Benchmark for green phase BaSm2CuO5

Static dielectric constant. Calculations give 18.2 with r²SCAN+D3, with HSE06's ε∞, 23.2 with PBEsol, 17.9 with r²SCAN+rVV10, with HSE06's ε∞, 28.8 with RPBE, 23.2 with LDA, 25.3 with PBE, 19.1 with r²SCAN+U, with HSE06's ε∞, 22.6 with revPBE+D3, 27.8 with BLYP, 19 with r²SCAN, with HSE06's ε∞, 27.8 with revPBE and 18.6 with r²SCAN+D4, with HSE06's ε∞. Experiment gives 19.6 (ceramic, at 11.36 GHz) and 16.5 (at 9.9 GHz).

Volume. Calculations give 13.94 Å³/atom with HSE06+D3, 14.42 Å³/atom with PBE0, 14.43 Å³/atom with PBE+D3, 14.43 Å³/atom with r2SCAN, 13.68 Å³/atom with LDA, 14.42 Å³/atom with HSE06, 15.19 Å³/atom with revPBE, 14.13 Å³/atom with PBEsol, 14.25 Å³/atom with r²SCAN+rVV10, 14.32 Å³/atom with r²SCAN+D4, 14.46 Å³/atom with revPBE+D3, 14.45 Å³/atom with r²SCAN+U, 14.81 Å³/atom with PBE and 15.47 Å³/atom with BLYP. In the lab it is 14.42 Å³/atom (diffraction).